La2CoZrO6 in Fm-3m was studied in MACE-MPA-0 (machine-learned potential) (remark: not the ground state; without LO-TO splitting), where its highest-frequency Γ mode without LO–TO splitting equals 702 1/cm.
Within GGA-PBE, a 2D form of chromium ditelluride (remark: not the ground state) is found to have a work function Φ of 5.1 eV.
Within LDA, nickel in Fm-3m is found to have a volume per atom of 10 A^3/atom. Experimentally, it has a volume of 10.94 Å³/atom (diffraction).
Al1 Bi1 Fe2 O6 in R3 was studied in SCAN, where its conduction-band effective mass equals 1.72 m_e.
Within RPBE+D3, wurtzite CdTe in P63mc is found to have a calculated bandgap energy of 0.8 eV. Experimentally, CdTe (P63mc) has a band gap of 1.47 eV (film, UV-Vis absorption).
Within PBEsol+D3, a 2D form of Bi$_{2}$AsSb$_{3}$Se$_{4}$Te$_{5}$ (uniaxially strained by +2.4% along a shortest lattice vector) (remark: doubtful) is found to have an electron affinity χ of 4.4 eV.
A 2D form of PtSnS$_{4}$ was studied in GGA-PBE, where its calculated minimum direct band gap equals 1.758 eV.
SbGaSe2Te in Pm (+3% uniaxial strain along [100]) was studied in PBE+D3(BJ), where its electronic DOS in a window of about ±0.2 eV centered on the Fermi energy equals 0.295 states/eV per atom, its strain-induced change in total energy equals 3.168 meV atom⁻¹ and its σ$_{uniaxial}$ (tensile > 0) equals 1.256 GPa.
Within GGA-PBEsol, Ti$_{2}$SiTe$_{6}$ in C2/m (-1% (001) biaxial strain) is found to have an electronic DOS in a window of about ±0.2 eV centered on the Fermi energy of 0.461 states/eV per atom.
Hf$_{2}$NP in R-3m (in the Ti$_{2}$NP lattice) was studied in GGA-PBE, where its average nearest-neighbor distance ⟨d$_{NN}$⟩ equals 2.253 angstrom and its mean bond length between the Hf site and its 3 nearest neighbours equals 2.178 angstrom.
NiPt in P2 (+1.6% uniaxial strain along [001], other dimensions held) was studied in MACE-MPA-0 (machine-learned potential), where its strain-induced change in total energy equals 3.542 meV atom⁻¹ and its σ$_{uniaxial}$ (tensile > 0) equals 5.103 GPa.
Within PBE+U, a sheet of CdNi2Br6 is found to have a magnetization M of 0.4 Bohr magnetons per atom.